DFT results

* BaCaLiMgZn2 (No. 6): SCAN (remark: doubtful: it includes the strain energy of another functional's geometry) ΔE_mix vs. Amm2 BaCaMg2Zn2 and Amm2 BaCaLi2Zn2 -2.151 meV per atom
* Ga7HgAs8 (No. 8), small pair separation: DFT-PBE (remark: doubtful) pair interaction energy (negative = attractive) 0.072 eV
* MnTe (11-20) (No. 194), thickness t = 4.2 Å: DFT-PBE (remark: not the ground state) net magnetic moment μ 2.2 Bohr magnetons per atom
* zinc-blende AlAs (No. 216): DFT-PBEsol volume 23 Å³ per atom [experiment: volume = 22.67 Å³/atom (diffraction)]
* MgZnO2 (11-20) (No. 187), thickness t = 7.0 Å: DFT (LDA) ionization potential 5.2 eV
* B2NP (No. 8), neutral vacancy on the B sublattice (V_B) (site 6 of 6), pure-element reservoirs, 24-atom supercell: DFT (LDA) (remark: doubtful: it includes the strain energy of another functional's geometry) E_form 3.0 eV
* cubic ZnSe (110), thickness t = 12.2 Å: DFT-PBE electron affinity 4.0 eV [experiment: electron affinity = 4.12 eV ((110) face, photoemission ionisation energy minus band gap)]
* InGaAl2O6 (R3), Zn substituting for In, 1 in 4: DFT-PBEsol total spin moment per cell 0.997 μ_B, max. atomic spin moment ms 0.080 μ_B